Computed values

We ran r²SCAN on tetragonal TaPt₆Zn (P4/mmm, No. 123) and found that its formation energy is -0.64 eV/atom.

We ran r²SCAN on monoclinic In₂Ga₄O₉ (C2/m, No. 12) and found that its shear modulus is 67 GPa and its Young's modulus is 176 GPa.

When a (101)-oriented orthorhombic ScPtAl surface (Pnma, No. 62) is calculated with r²SCAN, the work function is 3.65 eV.

When a (010)-oriented orthorhombic Pd₂Cu₅Ga surface (Pbam, No. 55) is calculated with r²SCAN, the work function is 4.58 eV.

When triclinic SrNb₄VO₁₂ (P1, No. 1) is calculated with r2SCAN+U, the largest atomic moment is 2.16 μB, the magnetisation is 0.00 T and the lead of parallel spins over the best other order is -2 meV per magnetic atom.

We ran r²SCAN on a (210)-oriented orthorhombic TbOsB₂ surface (Pnma, No. 62) and found that its work function is 3.88 eV.

When Zn2TlSb2 (I4cm) is calculated with r²SCAN, the volume is 26.3 Å³/atom.

When Ba6HfO8 (Fm-3m) is calculated with r²SCAN, the bulk modulus is 80 GPa.

When tetragonal BaPr₂PdO₅ (P4/mbm, No. 127) is calculated with r²SCAN (remark: 4f moments left out), the net magnetic moment is 0.00 μB/atom.

When rhombohedral ScIn₂Te₄ (R3̄m, No. 166) is calculated with r2SCAN+rVV10, the shear modulus is 8 GPa and the Young's modulus is 23 GPa.

When orthorhombic YInO₃ is calculated with r2SCAN+rVV10, the net magnetic moment is 0.00 μB/atom.

When alpha-Si₃N₄ is calculated with r²SCAN, the volume is 10.4 Å³/atom. When Si3N4 (P31c) is measured, the volume is 10.49 Å³/atom (diffraction).

When orthorhombic PbSc₂S₄ (Pnma, No. 62) is calculated with r²SCAN, the lattice thermal conductivity along a at 300 K by the Boltzmann equation in r2SCAN is 0.65 W/(m K), the lattice thermal conductivity along b at 300 K by the Boltzmann equation in r2SCAN is 1.58 W/(m K), the lattice thermal conductivity along c at 300 K by the Boltzmann equation in r2SCAN is 0.63 W/(m K), the free path beyond which half of the heat is carried at 300 K by the Boltzmann equation in r2SCAN is 1.4 nm, the mean lattice thermal conductivity with one isotope of each element at 300 K by the Boltzmann equation in r2SCAN is 0.96 W/(m K) and the share of the heat-carrying phonons' scattering that is by four-phonon collisions at 300 K by the Boltzmann equation in r2SCAN is 22.5 %.

We ran HSE06 on rhombohedral CdUO₄ and found that its net magnetic moment is 0.00 μB/atom.

When hexagonal Ti₂ZnN (P6₃/mmc, No. 194) is calculated with r²SCAN, the resistivity at 300 K of a square wire 8 nm wide in r2SCAN, with any correction for spin-orbit coupling is 41.0 μΩ cm, the Drude lifetime of the electrons at 300 K in r2SCAN, with any correction for spin-orbit coupling is 10.6 fs, the phonon-limited resistivity at 77 K by Ziman's formula in r2SCAN, with any correction for spin-orbit coupling is 5.39 μΩ cm, the plasma energy in r2SCAN, with any correction for spin-orbit coupling is 3.65 eV, the rise of the phonon-limited resistivity with temperature at 300 K in r2SCAN, with any correction for spin-orbit coupling is 0.384 % per K and the ratio of the highest to the lowest resistivity by direction in r2SCAN, with any correction for spin-orbit coupling is 2.20.

When tetragonal Ag₂BeSiTe₄ (I4̄, No. 82) (temperature: 600, bands: hse06, doping: 19) is calculated with Boltzmann transport at a constant relaxation time (r2SCAN's bands fitted to HSE06's, with spin-orbit coupling), the Seebeck coefficient with 10¹⁹ electrons per cm³ at 600 K from the bands alone is -331 μV/K, the conductivity mass with 10¹⁹ electrons per cm³ at 600 K is 0.42 mₑ, the complexity factor with 10¹⁹ electrons per cm³ at 600 K is 1.9, the peak power factor with electrons at 600 K for 10 fs is 16.1 μW/(cm K²), the peak power factor with electrons at 600 K for 10 fs along the best axis is 19.7 μW/(cm K²) and the ratio of the best axis's peak power factor with electrons at 600 K to the worst axis's at that doping is 2.2.